wurtzite aluminum nitride by PBE => hole effective mass (harmonic mean over directions) 0.656 mₑ
C2SiW [P63mc, no. 186] by SevenNet-l3i5 (machine-learned potential) => modulus of rigidity (Hill average) 83.04 GPa, Hill-averaged Young's modulus 227.5 GPa, second-order elastic constant C11 420.9 GPa, second-order elastic constant C12 209.3 GPa, second-order elastic constant C13 215.5 GPa, second-order elastic constant C33 508.9 GPa
rock-salt titanium mononitride, (1 1 0)-oriented surface, 8.9 Å thick layer by PBEsol => mean NN distance 2.032 Å, separation of the film's two opposite outermost atomic planes 7.372 Å, shortest nearest-neighbor distance 1.975 Å
ordered Si0.5Ge0.5 [C2/m, no. 12], (1 0 0)-oriented surface, 12.8 Å layer with hydrogen surface passivation by LDA => E_vac − E_CBM 3.86 eV
InGaP2 [P3m1], (11-20) surface, 4.0 Å film by MACE-MPA-0+D3(BJ) (machine-learned potential) => specific surface energy 0.71 J/m^2
InGaSe2 [P63mc] by r2SCAN+D3(BJ) => hole effective mass (harmonic mean over directions) 0.219 mₑ
InGaZnO4 [R3m] by HSE06@PBE => calculated widest gap in the density of states around EF 2.861 eV, calculated electronic gap between occupied and empty levels 2.861 eV; vs experimental value: InGaZnO4 (R-3m): band gap = 3.27 eV (powder, optical gap)
AlInN3Sc [P3m1, no. 156], neutral Al antisite on the In site, 24 atoms per supercell by revPBE => calculated widest gap in the density of states around EF 1.622 eV, calculated electronic gap between occupied and empty levels 1.622 eV